{"formula": "ZrFeCo4", "sg": "F-43m", "xc": "HSE", "remark": "doubtful: it includes the strain energy of another functional's geometry", "enthalpy of formation [eV per atom]": -0.2}
{"formula": "ordered Tl2Se0.5S0.5", "sg": "R-3m", "xc": "GGA-PBEsol", "cell volume per atom [Å3/atom]": 30}
{"formula": "Ag2InSn", "sg": "P21/m", "xc": "MACE-MPA-0 (machine-learned potential)", "remark": "doubtful: it relaxed to a cell whose proportions differ from the given one's by over 8%", "cell volume per atom [Å3/atom]": 22}
{"formula": "Fe3CoPt2", "sg": "P2/m", "xc": "r²SCAN", "theoretical electronic band gap [eV]": 0.0}
{"formula": "Ag2ZnSiO4", "sg": "Pc", "case": "-1.6% biaxial strain in the (001) plane", "xc": "PET-MAD-S 1.6 (machine-learned potential)", "cell volume per atom [Å3/atom]": 13, "experimental value": "unstrained Ag2ZnSiO4 (Pc): volume = 12.98 Å³/atom (diffraction)"}
{"formula": "AlB3As4", "sg": "R3m", "case": "+3% uniaxial strain along [1-100]", "xc": "GFN1-xTB (tight binding)", "electronic DOS in a window of about ±0.2 eV centered on the Fermi energy [states/eV per atom]": 0.036, "energy relative to the unstrained structure [meV per atom]": 7.905, "uniaxial stress (tension positive) [GPa]": 5.637}
{"formula": "Hf3Ge2", "sg": "P4/mbm", "case": "+2.25% shear strain between [001] and [110]", "xc": "PET-OMAD-S (machine-learned potential)", "energy relative to the unstrained structure [meV per atom]": 2.634, "stress in shear [GPa]": 2.053}
{"formula": "LiLu2NbO6", "sg": "P21/c", "xc": "MACE-MPA-0 (machine-learned potential)", "enthalpy of formation [eV per atom]": -3.2}
{"formula": "Mg5AgIn", "sg": "P4/mmm", "xc": "MACE-MPA-0 (machine-learned potential)", "K_0 [GPa]": 38}
{"formula": "CuNi7Sn8", "sg": "P-3m1", "xc": "WC", "electronic DOS in a window of about ±0.4 eV centered on the Fermi energy [states/eV per atom]": 0.478}
{"formula": "Fe5CoPd2Ni2", "sg": "P4/mmm", "case": "-1% biaxial strain in the (001) plane", "xc": "HISS", "theoretical electronic band gap [eV]": 0.0}
{"formula": "TlNO2", "sg": "P3121", "case": "-1.2% biaxial strain in the (0001) plane", "xc": "optB88-vdW", "CBM effective mass [m_0]": 1.08}
{"formula": "NbSiSe", "sg": "P4/nmm", "case": "-1.6% biaxial strain in the (001) plane", "xc": "SOGGA", "theoretical electronic band gap [eV]": 0.0}
{"formula": "CaAgSb", "sg": "Pnma", "case": "+0.5% biaxial strain in the (001) plane", "xc": "GGA-PBEsol", "theoretical electronic band gap [eV]": 0.0}
{"formula": "C14H16Cl2N2O6", "sg": "P-1", "case": "at 8 GPa", "xc": "r2SCAN+D3(BJ)-ATM", "CBM effective mass [m_0]": 3.96}
{"formula": "BaCa2Al", "sg": "Cmcm", "xc": "HSE", "lowest optical phonon frequency at Γ (imaginary shown as negative) [1/cm]": 52.81}
{"formula": "CaMgMn4O10", "sg": "Amm2", "xc": "HSE", "remark": "not the ground state", "max. atomic spin moment m_s [μB]": 2.441}
{"formula": "infinite-layer CaFeO2", "sg": "P4/mmm", "case": "at 4 GPa", "xc": "r²SCAN", "theoretical electronic band gap [eV]": 0.0}
{"formula": "Ga6AlSb3As4", "sg": "Imm2", "xc": "PBEsol0", "theoretical direct band gap [eV]": 1.368}
{"formula": "Au2Ag3", "sg": "Immm", "xc": "EAM (force field)", "shear modulus (VRH average) [GPa]": 34.31, "modulus of elasticity (Hill average) [GPa]": 94.36, "isotropic Poisson ratio (VRH)": 0.375, "polycrystalline longitudinal sound velocity [km/s]": 3.475, "isotropic aggregate V_S [km/s]": 1.554, "Debye temperature Θ_D from the average sound velocity [K]": 203.9}
{"formula": "LaGa2Si2", "sg": "P-3m1", "case": "on the lattice of LaAl2Si2", "xc": "BEEF-vdW", "K_0 [GPa]": 72}
{"formula": "Sm2FeGe4", "sg": "Amm2", "xc": "HSE", "cell volume per atom [Å3/atom]": 21}
{"formula": "Mn6ZnSn", "sg": "Pm", "xc": "r²SCAN", "cell volume per atom [Å3/atom]": 16}
{"formula": "Sr4N2HCl", "sg": "R-3m", "xc": "r²SCAN", "remark": "doubtful", "hole eff. mass (directional harmonic avg.) [m_0]": 3.182}